Q: What does GGA-PBEsol give for orthorhombic ZnCdSeTe in Pmm2 (+2% uniaxial strain along [010], other dimensions held)?
A: The calculated E_g^dir is 0.459 eV.

Task: estimate the GGA-PBE result for MgTe in Fm-3m.
Answer: atomic volume 26.7 Å³/atom
When MgTe (P63mc) is measured, the volume is 32.42 Å³/atom (diffraction).

Task: estimate the r²SCAN result for anatase-type tin dioxide.
Answer: atomic volume 13.6 Å³/atom
In the lab, SnO2 (P42/mnm) shows a volume of 11.91 Å³/atom (diffraction).

Task: estimate the GGA-PBE result for rhombohedral Mn2CoAgSb2 (manganese cobalt silver antimonide) in R3m.
Answer: magnetization M 1.34 μB/atom

Q: What does GGA-PBEsol give for tetragonal Ca2SO in P4/mmm?
A: The formation enthalpy is -2.37 eV/atom.

Task: estimate the GGA-PBEsol result for NaNbO2S in P4/mmm.
Answer: unit cell dimension a 3.913 Å, c-axis lattice parameter 4.972 Å, density 3.925 g/cm³, nearest-neighbor distance averaged over all atoms 2.224 Å, minimum first-shell coordination distance d_min of Na 2.767 Å and longest Na–X distance (X = first-shell neighbor) 2.767 Å

Q: What does GGA-PBEsol give for monoclinic Zn4S3O in Cm?
A: The electron band mass is 0.16 m_0.

Q: What does GFN1-xTB (tight binding) give for monoclinic CSi2N4 in P21/m?
A: The longitudinal sound speed in the polycrystalline material is 11.21 km/s, the transverse acoustic velocity v_T in polycrystalline form is 5.901 km/s and the Debye temperature from elastic constants is 932.2 K.

Q: What does rev-vdW-DF2 give for monoclinic SnGe3Se4 in Pm (+2% uniaxial strain along [100]) (remark: doubtful)?
A: The electron band mass is 0.38 m_0.

Task: estimate the GGA-PBEsol result for delta-TiCu.
Answer: atomic volume 13.6 Å³/atom
Experiment gives TiCu (P4/mmm) a volume of 14.08 Å³/atom (diffraction).

Task: estimate the MACE-MPA-0 (machine-learned potential) result for rhombohedral Li2BiSbO6 in R3.
Answer: softest optical mode frequency at q = 0 (negative if unstable) 103.2 cm^-1

Q: What does GGA-PBE give for YGaN2 in P3m1?
A: The electron band mass is 0.13 m_0.